Simulation summary

Within DFT-HSE06, anticotunnite disodium sulfide(010) (t_film = 4.3 Å) is found to have a computed smallest direct gap of 2.388 eV. A 2D sheet of monoclinic Sn3HfS4Se4 [Pm] (number of layers: 1) was studied in HSE06@PBE, where its computed smallest direct gap equals 1.631 eV. scheelite-type lead(II) tungstate(001) [I41/a] (t_film = 12.3 Å) was studied in r²SCAN+SOC, where its computed smallest direct gap equals 3.470 eV. Experiment gives bulk PbWO4 (I41/a) an optical gap of 4.3 eV (exciton peak from polarized reflectivity). Within DFT-PBEsol, monoclinic PdRuGe2(100) [P21] (t_film = 4.9 Å) (remark: doubtful: the gap is so narrow that the bands may be crossed or inverted) is found to have a computed smallest direct gap of 0.265 eV. A 2D sheet of trigonal WSeTe [P-3m1] (3-layer) was studied in DFT-PBE, where its computed smallest direct gap equals 1.350 eV. trigonal Zn2CdMgS4(11-20) [P3m1] (t_film = 5.9 Å) was studied in DFT-PBEsol, where its computed smallest direct gap equals 2.536 eV. Within PBEsol+D3(BJ), wurtzite indium(III) antimonide(10-10) [P63mc] (t_film = 4.0 Å) is found to have a computed smallest direct gap of 1.425 eV. Measurements on bulk InSb (zincblende, F-43m) find a band gap of 0.18 eV (298 K). orthorhombic CaSrH4(010) [Pmc21] (t_film = 13.9 Å) was studied in HSE06+D3(BJ), where its computed smallest direct gap equals 3.500 eV. monoclinic PtSnS4 [C2/m] was studied in HSE06@PBE, where its computed smallest direct gap equals 1.853 eV. monoclinic Sn3S4Se2 [Cm] was studied in vdW-DF-cx, where its computed smallest direct gap equals 1.030 eV. Within DFT-PBEsol, orthorhombic ZnNiAs2Te2(110) [Pmn21] (t_film = 8.2 Å) (remark: doubtful: the gap is so narrow that the bands may be crossed or inverted) is found to have a computed smallest direct gap of 0.151 eV. The (10-10) surface of 4H-SiC [P63mc] (10.7 Å film, hydrogen-capped) was studied in DFT-HSE06, where its computed smallest direct gap equals 3.572 eV. Experiment gives bulk SiC (3C, F-43m) a smallest direct gap of 6.0 eV (298 K). trigonal ZnMgSSe(11-20) [P3m1] (t_film = 16.1 Å) was studied in GLLB-SC, where its computed smallest direct gap equals 3.848 eV. HfZrO4 [Pmmn] was studied in HSE03, where its computed smallest direct gap equals 5.580 eV. A (010)-oriented surface of orthorhombic tantalum(V) oxide (Ta2O5) [Pmmn] (t_film = 19.7 Å) was studied in HSE06@PBE, where its computed smallest direct gap equals 3.907 eV. As measured, bulk Ta2O5 (Amm2) has a band gap of 4.0 eV (powder, diffuse reflectance). Within DFT-HSE06, the (110) surface of ScInN2 [P4/mmm] (9.0 Å film) is found to have a computed smallest direct gap of 1.746 eV. Within r²SCAN+rVV10, rhombohedral GeBi2Te4 [R3m] is found to have a computed smallest direct gap of 0.439 eV. Experimentally, GeBi2Te4 (R-3m) has a band gap of 0.2 eV (0 K). Within HSE06@PBE, orthorhombic BiAgOCl2 [Cmcm] is found to have a computed smallest direct gap of 2.691 eV. trigonal AlGaN2(11-20) [P3m1] (t_film = 9.5 Å) was studied in RPBE, where its computed smallest direct gap equals 2.295 eV. A 2D sheet of monoclinic SnGeSe4 [P2/m] (number of layers: 1) was studied in optB88-vdW, where its computed smallest direct gap equals 0.344 eV. Within AM05, cubic LAH (LiAlH4) [P-43m] is found to have a computed smallest direct gap of 5.195 eV. Within HSE06@PBE, trigonal GaInP2(11-20) [P3m1] (t_film = 6.0 Å) is found to have a computed smallest direct gap of 2.091 eV. In the lab, bulk Ga0.5In0.5P (alloy, F-43m) shows a band gap of 1.9 eV (298 K, direct, random alloy (disordered Ga/In)). A 2D sheet of rhombohedral BiSbBr6 [R3] (3-layer) was studied in PBE+D3(BJ), where its computed smallest direct gap equals 2.438 eV. Within HSE06@PBE, a 2D sheet of hexagonal stannic oxide (SnO2) [P63mc] (3-layer) is found to have a computed smallest direct gap of 3.930 eV. Experiment gives bulk SnO2 (rutile, P42/mnm) a band gap of 3.7 eV. MgZnSe2 [R-3m] was studied in HSEsol, where its computed smallest direct gap equals 1.538 eV. A sheet of ZrPtS2Se2 [Pm] (2 layers) was studied in HSE06@PBE, where its computed smallest direct gap equals 1.216 eV. rhombohedral Al2PAs(11-20) [R3m] (t_film = 7.9 Å) was studied in HSE03, where its computed smallest direct gap equals 2.056 eV. A (110)-oriented surface of cubic boron antimonide (BSb) [F-43m] (t_film = 7.4 Å) was studied in r²SCAN+D3(BJ), where its computed smallest direct gap equals 1.192 eV. Within DFT-PBE, alpha-PbO2-type germanium oxide(001) [Pbcn] (t_film = 9.6 Å) is found to have a computed smallest direct gap of 2.310 eV. As measured, bulk GeO2 (rutile, P42/mnm) has a band gap of 4.68 eV (10 K, optical absorption). monoclinic MgBe2Pb2S5(100) [C2/m] (t_film = 6.4 Å) was studied in DFT-r2SCAN, where its computed smallest direct gap equals 1.791 eV. A (100)-oriented surface of rutile (titania) (t_film = 9.2 Å) was studied in HSEsol, where its computed smallest direct gap equals 3.966 eV. In the lab, bulk TiO2 (rutile, P42/mnm) shows a smallest direct gap of 3.2 eV. A (010)-oriented surface of mohite (dicopper tin trisulfide) (t_film = 5.8 Å) was studied in DFT-r2SCAN, where its computed smallest direct gap equals 0.562 eV.